## La$_3$Mg$_2$SbO$_9$ (space group P$\bar{3}$c1, trigonal)
r²SCAN results
formation energy: -3.10 eV per atom

## Fe$_3$B$_2$ (space group P4/mbm, tetragonal)
r²SCAN results
computed E$_g$: 0.00 eV

## Cs2PdI3Cl3 (space group R3m, rhombohedral)
HSEsol results
cell volume per atom: 35.6 Å³ per atom

## sodium selenide (space group P$\bar{6}$2m, hexagonal)
r²SCAN results
net magnetic moment μ: 0.00 Bohr magnetons per atom

## uranium oxysulfide (space group P4/nmm, tetragonal)
r²SCAN results
net magnetic moment μ: 0.00 Bohr magnetons per atom

## Cs2HfS3 (space group Cmcm)
r2SCANh results
computed E$_g$: 3.01 eV

## CsCu$_3$TiS$_4$ (space group P2, monoclinic)
r2SCAN+rVV10 results
formation energy: -0.99 eV per atom

## NaCuTe (space group P$\bar{4}$3m, cubic)
r²SCAN results
cell volume per atom: 27.1 Å³ per atom
measured: NaCuTe (P4/nmm): volume 22.73 Å³/atom (diffraction)

## HgHfO$_3$ (space group R$\bar{3}$c, rhombohedral)
r²SCAN results
mass density: 10.87 g/cm^3
formation energy with respect to competing phases: 74 meV atom⁻¹
cohesive energy E$_c$: 5.44 eV per atom

## KMn$_2$InTe$_4$ (space group I$\bar{4}$2m, tetragonal)
HSE results
computed E$_g$: 2.31 eV

## NaLa$_3$I$_4$ (space group P6$_3$mc, hexagonal)
r2SCAN+rVV10 results
net magnetic moment μ: 0.19 Bohr magnetons per atom

## BaFe$_2$N$_2$ (space group Ibam, orthorhombic)
r²SCAN results
computed E$_g$: 0.57 eV

## CaCo4P3 (space group P4/mmm)
r²SCAN results
mass density: 5.97 g/cm^3
cohesive energy E$_c$: 4.58 eV per atom
electronic DOS g(E$_F$): 0.381 per eV per atom

## KCrSe$_2$ (space group R3m, rhombohedral)
HSE results
computed direct band gap: 2.13 eV

## NiIr$_4$ (space group Immm, orthorhombic)
r²SCAN results
remark: the magnetic order is undecided
largest atomic magnetic moment: 0.39 μ_B
μ$_{0M}$: 0.00 T
spin polarization ratio at the Fermi energy (absolute value): 0.0 %
energy of the lowest non-ferromagnetic order relative to the ferromagnetic state: -3 meV per magnetic atom

## PtSnBr$_6$ (space group R$\bar{3}$, rhombohedral)
rev-vdW-DF2 results
formation energy: -0.42 eV per atom

## Ti3BN (space group Cmcm)
r²SCAN results
formation energy: -1.18 eV per atom

## BaMnTe$_2$ (space group P4/nmm, tetragonal)
r2SCAN+rVV10 results
computed direct band gap: 0.23 eV

## CsTi$_2$OTe$_2$ (space group P4/mmm, tetragonal), double counting: fixed, kelvin: 600
PBEsol+DMFT at 600 K with no U on the anions and a fixed double counting, paramagnetic results
E$_g$ (DMFT, paramagnetic): 0.0 eV
m*/m$_{band}$ (DMFT): 1.6
Sommerfeld coefficient γ per formula unit from DMFT: 11.3 mJ/(mol K²)
largest long-lived local moment along one axis in paramagnetic DMFT: 0.4 μ_B
highest DMFT-calculated instantaneous local moment along the quantization axis: 1.61 μ_B

## UPSe (space group P4/nmm, tetragonal)
r²SCAN results
remark: the magnetic order is undecided
largest atomic magnetic moment: 2.28 μ_B
μ$_{0M}$: 0.44 T
spin polarization ratio at the Fermi energy (absolute value): 78 %
energy of the lowest non-ferromagnetic order relative to the ferromagnetic state: 1 meV per magnetic atom
measured: ordered moment 1.4 μB (ZrSiS type, for U); UPSe (I4/mmm): saturation moment per atom 0.3433 μB (5 K, spontaneous moment from easy-axis magnetisation)

## BaAg$_2$Ge$_2$ (space group I4/mmm, tetragonal)
r²SCAN results
formation energy: -0.36 eV per atom

## CuFeF6 (space group P21/c)
r²SCAN results
formation energy: -2.15 eV per atom

## Ba2ZnTeO6 (space group Fm-3m)
r²SCAN results
cell volume per atom: 13.5 Å³ per atom

## KFe$_2$F$_7$ (space group I4/mmm, tetragonal)
r²SCAN results
net magnetic moment μ: 0.00 Bohr magnetons per atom